DFT results

1. Ba2 O6 Sb1 V1 (space group Fm-3m): PBE+U largest single-site spin moment (m_max) 1.955 μB
2. FeB-type titanium monosilicide(010) surface (space group Pnma), 3.6 Å thin film: DFT-PBE ⟨dNN⟩ 2.489 Å, separation of the film's two opposite outermost atomic planes 2.116 Å, minimum nearest-neighbour distance 2.399 Å
3. Cu2GeTe3 (space group Imm2): DFT-PBEsol cell parameter a 4.269 Å, lattice parameter b 12.55 Å, c-axis length 5.861 Å, volumetric mass density 6.161 g/cm^3, ⟨dNN⟩ 2.544 Å, minimum nearest-neighbour distance 2.528 Å [expt.: a = 4.212 Å (X-ray powder diffraction, on the paper's own axes); Cu2GeTe3 (phase not stated): density 5.92 g/cm³]
4. Be9Mg2Ga (space group P-62m): DFT-PBEsol volume 11.1 Å³ per atom
5. O6 Pb1 Sr1 Ti2 (space group Pmm2), neutral vacancy on the O sublattice (V_O) (site 1 of 4), 30-site supercell, all Δμ = 0 relative to the elemental phases: MACE-MPA-0 (machine-learned potential) energy of formation 5.20 eV
6. YAlSi (space group Cmcm), (110) surface, 14.8 Å film: WC (remark: doubtful: it includes the strain energy of another functional's geometry) γ_surf 1.63 J m⁻²
7. alpha-quartz silicon dioxide(0001) surface, 11.0 Å thin film: SevenNet-0 (machine-learned potential) γ_surf 2.20 J m⁻² [expt.: SiO2 (quartz, P3121): mean surface energy 0.78 J/m² (powder)]
8. ordered Hf0.25Zr0.75O2 (space group I-42m): DFT-PBE computed maximum bandgap in the neighbourhood of the Fermi energy 4.156 eV, computed HOMO-LUMO gap 4.156 eV
9. Br1 Hg2 P1(11-20) surface (space group R3m), 8.6 Å thin film: revPBE γ_surf 0.10 J m⁻²
10. ordered Si0.5Ge0.5 (space group P3m1), substitutional Bi on the Ge site (Bi_Ge) (site 5 of 6), 1/18 substitution: GFN1-xTB (tight binding) computed HOMO-LUMO gap 0.000 eV
11. ordered MgS0.25Se0.75(11-20) surface (space group P-6m2), 6.7 Å thin film: HSE06@PBE ionization potential (IP) 6.11 eV
12. Nb5 P6 Ta1 (space group Imm2): DFT-PBE electronic density of states near the Fermi level (within about 0.4 eV) 0.257 states/eV per atom